Computed values

[GFN1-xTB (tight binding)] boron nitride (BN) (space group P-6m2), under biaxial strain of +3% in the (0001) plane, other dimensions fixed (remark: doubtful): hole mass (harmonic mean over directions) = 1.964 m_e
[PBE] Cl₆CsKSn (space group F-43m), uniaxial strain ε = -0.8% along [001] (remark: doubtful): hole mass (harmonic mean over directions) = 1.899 m_e
[PBE] ordered Sn₀.₅Ge₁.₅SiN₄ (space group Pm), uniaxial strain ε = +1.5% along [100]: hole mass (harmonic mean over directions) = 1.806 m_e, energy relative to the unstrained cell = 1.173 meV/atom, uniaxial stress, positive in tension = 2.264 GPa
[PBE+D3(BJ)] ordered GaTe₀.₅Se₀.₂₅S₀.₂₅ (space group P3m1): hole mass (harmonic mean over directions) = 0.288 m_e
[r2SCAN] ordered SrZr₀.₅Ti₀.₅O₃ (space group Pmm2), at p = 4 GPa (remark: doubtful): hole mass (harmonic mean over directions) = 1.328 m_e
[revPBE] delafossite cuprous aluminate (space group R-3m) (remark: doubtful): hole mass (harmonic mean over directions) = 2.317 m_e [experiment: hole mass = 0.6 m_e (delafossite 3R, single crystal, in the basal plane, 300 K, ARPES)]
[LDA+U] anatase TiO2 (space group I41/amd): hole mass (harmonic mean over directions) = 1.452 m_e [experiment: hole mass = 0.8 m_e (anatase, 298 K)]
[PBE+D3(BJ)] MnZnAsCl (space group Cm): hole mass (harmonic mean over directions) = 0.229 m_e, largest spin moment on one atom = 4.224 μB
[r2SCAN] CaF₆Sr₂ (space group Immm), at p = 10 GPa (remark: doubtful): hole mass (harmonic mean over directions) = 2.417 m_e
[PBE] C₂InNb (space group P6₃mc): hole mass (harmonic mean over directions) = 0.658 m_e
[PBE+D3(BJ)] S₂Se₆Sn₃Zr (space group P3m1): hole mass (harmonic mean over directions) = 0.570 m_e
[mBJ] Ag2TaNbO6 (space group P4/m): hole mass (harmonic mean over directions) = 1.416 m_e
[PBEsol] Cs2AgSbCl6 double perovskite (space group Fm-3m): hole mass (harmonic mean over directions) = 0.366 m_e
[PBE] Br₂K₂P₂Zn₃ (space group Ima2), strained +4.5% in shear between [001] and [100]: hole mass (harmonic mean over directions) = 1.151 m_e, energy relative to the unstrained cell = -0.157 meV/atom, shear stress = -0.033 GPa
[PBEsol] O₆SnSr₂Zr (space group I4/m), (001) biaxial strain, ε = +1.5% (remark: doubtful): hole mass (harmonic mean over directions) = 2.180 m_e
[PBEsol] MgPbS2 (space group R3m): hole mass (harmonic mean over directions) = 0.726 m_e
[LDA] ordered Sn₀.₂₅Ge₀.₂₅Si₀.₅O₂ (space group C2), (100) biaxial strain, ε = -2.4%: hole mass (harmonic mean over directions) = 2.317 m_e, energy relative to the unstrained cell = 1.486 meV/atom, mean in-plane stress, positive in tension = -0.746 GPa
[RPBE] YSi2VO8 (space group I-4m2), on the lattice of InSi2VO8: hole mass (harmonic mean over directions) = 2.400 m_e
[SCAN] GeSiO4 (space group P321), at 9 GPa: hole mass (harmonic mean over directions) = 1.606 m_e
[r²SCAN+D3(BJ)] TiSO5 (space group Pnma), +4.5% shear strain between [100] and [001] (remark: doubtful): hole mass (harmonic mean over directions) = 1.631 m_e
[rVV10] AlB₃N₄ (space group Amm2), at p = 1.5 GPa (remark: doubtful): hole mass (harmonic mean over directions) = 1.347 m_e
[WC] wurtzite boron phosphide: hole mass (harmonic mean over directions) = 0.364 m_e
[PBE] InSn2NbO6 (space group P4/mmm), on the lattice of InPb2NbO6: hole mass (harmonic mean over directions) = 0.702 m_e
[PBE] LuO₃Sc (space group R-3c): hole mass (harmonic mean over directions) = 0.768 m_e
[GFN1-xTB (tight binding)] CSi2N4 (space group P21/m): hole mass (harmonic mean over directions) = 1.971 m_e, shear modulus (Hill average) = 109.7 GPa, Young's modulus (Hill average) = 286.9 GPa, Poisson's ratio (Hill average) = 0.308, Vickers hardness (empirical estimate) = 16.56 GPa
[PBE] BiO₆ScSn₂ (space group Imm2), at p = 2 GPa: hole mass (harmonic mean over directions) = 0.862 m_e
[TPSS] C₂SiZr (space group P6₃mc): hole mass (harmonic mean over directions) = 0.741 m_e
[PBE+D3(BJ)] ordered W₀.₇₅Mo₀.₂₅SSe (space group Pm), uniaxially strained by +1.5% along [010], zero transverse strain: hole mass (harmonic mean over directions) = 0.754 m_e, energy relative to the unstrained cell = 2.638 meV/atom, uniaxial stress, positive in tension = 3.112 GPa
[LDA] ordered Hf₀.₅Zr₀.₅O₂ (space group P-4m2), (001) biaxial strain, ε = +0.8% (remark: doubtful): hole mass (harmonic mean over directions) = 1.478 m_e
[LDA] BaCaF4 (space group P4/mmm), +2% biaxial strain in the (001) plane (remark: doubtful): hole mass (harmonic mean over directions) = 2.304 m_e
[r2SCAN] Al₇As₆Sb (space group I-4m2) (remark: doubtful): hole mass (harmonic mean over directions) = 0.323 m_e
[r2SCAN] ordered PbHf₀.₅Zr₀.₅O₃ (space group I4mm), (110) biaxial strain, ε = +2% (remark: doubtful): hole mass (harmonic mean over directions) = 0.604 m_e